Simulation summary

Calculations on Ta2Sn2S7Se (P3m1, no. 156) (pressure: 2 GPa) with rVV10 yield a volume of 21 Å³ per atom.
Calculations on 1T-niobium disulphide (P-3m1, no. 164) with rVV10 yield an electronic DOS in a window of about ±0.2 eV centered on the Fermi energy of 0.651 states/eV per atom, a mean Fermi speed of 4.137 10⁵ m/s, a VRH shear modulus G of 30.10 GPa, a Hill Young's modulus E_H of 74.47 GPa, an energy difference ΔE with respect to the R3m phase of 21.23 meV/atom and a Hill-averaged Poisson ratio of 0.237.
Calculations on NbZrV2Se8 (P2/m, no. 10) (pressure: 1 GPa) with r2SCAN+D3(BJ) yield a volume of 21 Å³ per atom.
With DFT-PBEsol, we obtain for Cr2B (dichromium boride) (I4/mcm, no. 140) (uniaxially strained by -1% along [001]) an electronic DOS in a window of about ±0.2 eV centered on the Fermi energy of 0.880 states/eV per atom, an energy relative to the unstrained structure of 1.291 meV/atom and a σ_uniaxial (tensile > 0) of -4.221 GPa.
With vdW-DF-cx, we obtain for Nb2CoNi2Si4 (P3m1) an E_form of -0.2 eV per atom.
Calculations on K7Au5Sb4O16 (P2) with DFT-HSE06 yield a calculated VBM–CBM gap of 2.2 eV.
Calculations on Rb4KI5 (Immm) with DFT-r2SCAN yield a volume of 50 Å³ per atom.
In the lab, C6H15N3O7 (P21) shows a volume of 8.63 Å³/atom (98 K, diffraction). With PET-OMat-S+D3(BJ) (machine-learned potential), we obtain for C6H15N3O7 (P21) a volume of 9 Å³ per atom.